First-principles data

| Formula | Space group | Case | Functional | Remark | Result | experiment |
|---|---|---|---|---|---|---|
| MgGaAlO4 | Cm | neutral Al vacancy (6-fold site), 28-atom cell | BEEF-vdW | - | calculated largest gap near EF 3.040 eV; calculated ε(lowest unoccupied) − ε(highest occupied) 0.000 eV | - |
| Y2ScAlN4 | #82 | point defect Ga_Al, 1 of 4 replaced | HSE06 | - | calculated largest gap near EF 3.307 eV; calculated ε(lowest unoccupied) − ε(highest occupied) 3.307 eV | - |
| AlSb | #216 | point defect Fe_Al, 1 of 27 replaced | HSE12s | - | calculated largest gap near EF 1.165 eV; calculated ε(lowest unoccupied) − ε(highest occupied) 1.165 eV; total spin magnetic moment of the cell 5 Bohr magnetons; maximum site-projected spin moment 3.899 Bohr magnetons | undoped AlSb (F-43m): band gap = 1.58 eV (indirect) |
| Cu2CdGeS3Te | #8 | point defect Pb_Cu, 1 of 8 replaced | HSE06 | - | calculated largest gap near EF 1.095 eV; calculated ε(lowest unoccupied) − ε(highest occupied) 0.000 eV | - |
| Li3HTeO4 | #11 | - | DD-r²SCANH | - | calculated largest gap near EF 6.697 eV; calculated ε(lowest unoccupied) − ε(highest occupied) 6.697 eV | - |
| In2GaAlN4 | I-4 | - | LDA | - | calculated largest gap near EF 0.990 eV; calculated ε(lowest unoccupied) − ε(highest occupied) 0.990 eV | - |
| α-SrSiO3 | #15 | point defect In_Si (site 1 of 2), 1 of 6 replaced | HSE06 | - | calculated largest gap near EF 4.562 eV; total spin magnetic moment of the cell 1 Bohr magnetons; maximum site-projected spin moment 0.300 Bohr magnetons | - |
| CdZn3O4 | #6 | neutral point defect v_Zn (site 2 of 6), supercell of 32 atoms | r2SCAN | doubtful: the moment doesn't fit the electron count, so bands are partly filled on this k-mesh | calculated largest gap near EF 0.775 eV; calculated ε(lowest unoccupied) − ε(highest occupied) 0.000 eV | CdZn3O4 (alloy, P63mc): band gap = 2.46 eV (film, near-band-edge luminescence) |